First-principles data

Zn3Be2Te5 (space group #5); HSE06; calculated least direct gap: 3.01 eV; calculated band gap with spin-orbit coupling: 2.48 eV; density: 5.42 g/cm³; energy above competing phases: 13 meV/atom [experiment: Zn3Be2Te5 (alloy, F-43m): smallest direct gap = 2.97 eV (film, doped, 295 K, optical absorption edge)]
Ba2Mg3CdAs4 (space group C222); HSE06+D3; calculated least direct gap: 1.18 eV; calculated band gap with spin-orbit coupling: 0.88 eV; density: 5.18 g/cm³; energy above competing phases: 20 meV/atom
BeSiN2 (space group #112); r²SCAN; formation energy: -1.4 eV per atom
KBaBiTeO6 (space group #146); r²SCAN; density: 6.66 g/cm³; energy above competing phases: 11 meV/atom; cohesive energy: 4.26 eV/atom
cubic perovskite SrFeO3 (space group #221); r²SCAN, from the optical spectrum; plasma energy of the free electrons: 3.73 eV
BaSrRuH6 (space group #216); r²SCAN with the gap of HSE06, with independent particles; film's extinction coefficient k at 193 nm: 1.19; film's refractive index n at 193 nm: 2.67
BeTe (space group P63mc), temperature: 300; r²SCAN; lattice thermal conductivity along c at 300 K by the Boltzmann equation in r2SCAN: 44.94 W/(m K)
MgBe3Se4 (space group #121); a fit to the RPA's screening (on r²SCAN's bands); inverse range of the screening: 1.23 Å⁻¹
MoZn3Ga3 (space group R3); r²SCAN; formation energy: 0.1 eV per atom
ScW2C3 (space group #187); PBEsol; bulk modulus: 308 GPa
PdGeS (space group P213); r²SCAN+rVV10; formation energy: -0.5 eV per atom
NH4CuSO3 (space group #148); r²SCAN+U; net magnetic moment: 0.0 μB per atom